Computed values

GaBNAs (space group #187) / PBEsol+D3(BJ) (remark: doubtful: it relaxed to a cell whose proportions differ from the given one's by over 8%) / ΔE<sub>f</sub>: 0.2 eV/atom
SrPtAs (space group #194) / DFT (LDA) / calculated E<sub>g</sub>: 0.0 eV [expt.: band gap 0 eV (a metal, no gap)]
SnMo<sub>2</sub>S<sub>5</sub>Se (space group #8), biaxially strained by -3% in the (001) plane / r2SCAN+rVV10 / lattice parameter along the a axis: 13.35 angstrom / cell parameter along the b axis: 3.242 angstrom / c lattice constant: 8.860 angstrom / theoretical density: 5.082 g cm⁻³ / ⟨d<sub>NN</sub>⟩: 2.448 angstrom / minimum first-shell distance around Mo: 2.365 angstrom
Si<sub>3</sub>Sb<sub>4</sub> (space group #227) / PET-MAD-S 1.6 (machine-learned potential) / mean atomic volume: 26 Å³/atom
LiSrCuF<sub>6</sub> (space group #149), ε_[1-100] = +2.25%, uniaxial / DFT-HSE06 / mean atomic volume: 13 Å³/atom
HfTi2In3 (space group P-3m1) / DFT-r2SCAN / mean atomic volume: 20 Å³/atom
Pt<sub>2</sub>B (space group #194), biaxially strained by +1.5% in the (0001) plane / DFT-PBEsol / electronic density of states near the Fermi level (within about 0.2 eV): 0.575 states/eV per atom / elastic strain energy: 6.296 meV atom⁻¹ / average in-plane stress (tensile positive): 5.038 GPa
SrZnSi2N4 (space group I-4) / PET-MAD-S 1.6 (machine-learned potential) / ΔE<sub>f</sub>: -1.0 eV/atom
La3GaO (space group P4/mmm) / LAK / ΔE<sub>f</sub>: -1.4 eV/atom
ordered Mg<sub>0.5</sub>Zn<sub>0.5</sub>O (space group #164), ε_[0001] = +0.5%, uniaxial / DFT-r2SCAN / average lattice thermal conductivity at room temperature: 7.035 W m⁻¹ K⁻¹ / lattice thermal conductivity perpendicular to the c axis at room temperature: 8.427 W m⁻¹ K⁻¹ / lattice thermal conductivity in the c direction at room temperature: 4.251 W m⁻¹ K⁻¹ / Tr(κ<sub>L</sub>)/3 at room temperature with zero isotopic mass variance: 7.194 W m⁻¹ K⁻¹
SiC (space group Imm2) / GFN1-xTB (tight binding) / mean atomic volume: 12 Å³/atom [expt.: SiC (R3m): volume 10.33 Å³/atom (diffraction)]
ordered NaMg<sub>0.5</sub>Zn<sub>0.5</sub>BN<sub>2</sub> (space group #21) / PET-OMat-S (machine-learned potential) / mean atomic volume: 15 Å³/atom